First-principles data

DFT-PBEsol predicts that the (0001) surface of ScAl2Si2 (P-3m1) (12.3 Å film) has an E_vac − E_F of 4.20 eV.
DFT-HSE06 gives a (10-10)-oriented film of MgIr2Sn2 (roughly 12 angstroms thick, using the ordered phase's crystallographic axes) an E_vac − E_F of 4.62 eV.
rVV10 predicts that a nanosheet of TaPtSe3Te (Cm) (2 layers thick) (remark: doubtful) has an E_vac − E_F of 4.53 eV.
DFT-r2SCAN gives the (001) surface of rock-salt TaC (Fm-3m) (4.4 Å film) an E_vac − E_F of 3.12 eV. When it is measured, the work function is 4.3 eV ((001) face, experiment quoted from Aizawa).
r2SCAN+SOC predicts that the (001) surface of Ti2Ta2C3 (C2/m) (10.4 Å film) has an E_vac − E_F of 3.23 eV.
DFT-PBEsol gives a (100)-oriented U2W surface (I4/mmm) (5.1 Å thick layer) an E_vac − E_F of 3.32 eV.
DFT-HSE06 gives a (11-20)-oriented TaMo2CN2 surface (P-6m2) (4.3 Å thick layer) an E_vac − E_F of 4.11 eV.
DFT-PBEsol predicts that a (110)-oriented RhPtPd2Ga2 surface (Pmc21) (10.8 Å thick layer) has an E_vac − E_F of 4.82 eV.